Simulation summary

Within GGA-PBE, AuAlAsI in #160 (-0.8% biaxial strain in the (0001) plane) is found to have a strain normal to the (0001) plane of 0.541 %.
Within GGA-PBEsol, cubic LiNbO3 is found to have a volume of 12.1 Å³ per atom. Measurements on LiNbO3 (R3c) find a volume of 10.62 Å³/atom (293 K, diffraction).
Gd3Co2Sn7 in #2 was studied in PBE+U, where its formation energy equals -0.45 eV per atom.
HfVSe4 in #10 (at 4 GPa) was studied in PBE+D3(BJ), where its density of states within about 0.2 eV of the Fermi level equals 0.451 states/eV per atom, its spin polarisation near the Fermi level equals 53.99 % and its largest spin moment on one atom equals 1.118 μB.
TaWS2Se2 in #156 (+1% biaxial strain in the (0001) plane) was studied in r²SCAN, where its density of states within about 0.4 eV of the Fermi level equals 0.321 states/eV per atom.
SiO2 in #33 (+2.4% uniaxial strain along [010]) was studied in non-SCC DFTB (tight binding), where its energy relative to the unstrained cell equals 1.195 meV/atom and its uniaxial stress, positive in tension equals 1.146 GPa.
Within MACE-MPA-0 (machine-learned potential), Mn6IrAu in #187 is found to have a lowest optical phonon at the zone centre (negative if imaginary) of 68.18 cm⁻¹.
AgGaSi in #216 was studied in GGA-PBE, where its lowest optical phonon at the zone centre (negative if imaginary) equals 103.8 cm⁻¹.
Within GW (G₀W₀@PBEsol), SbNbO4 in #65 is found to have a calculated band gap of 0.86 eV. When SbNbO4 (Pna21) is measured, the band gap is 3.12 eV (powder).
Within GGA-PBE, ordered In0.5Al0.5N in #31 (at 1.5 GPa) is found to have a longest distance from In to its first shell of neighbours of 2.189 Å and a change in volume of -0.964 %.
Within SCAN, IrNiGe2 in #31 (+3% biaxial strain in the (001) plane) is found to have a density of states within about 0.2 eV of the Fermi level of 0.242 states/eV per atom.
ordered W0.75Mo0.25O3 in #38 (-3% uniaxial strain along [100], other dimensions held) was studied in GGA-PBEsol (remark: doubtful), where its hole mass (harmonic mean over directions) equals 1.577 m_e and its energy relative to the unstrained cell equals 14.05 meV/atom.
B2 ScPt was studied in GGA-PBE, where its density of states within about 0.2 eV of the Fermi level equals 0.629 states/eV per atom and its mean Fermi velocity equals 6.860 10⁵ m/s.
Within GGA-PBEsol, Zr2Ta2WRe in #12 is found to have a density of states within about 0.2 eV of the Fermi level of 0.613 states/eV per atom, a shear modulus (Hill average) of 77.99 GPa and a Young's modulus (Hill average) of 207.6 GPa.
Within GGA-PBEsol, PbAl2ZrO6 in #121 (at 20 GPa) is found to have a volume of 9.5 Å³ per atom.
GaSc2Al3N6 in #38 was studied in PET-OMAD-S+D3(BJ) (machine-learned potential), where its bulk modulus equals 235 GPa.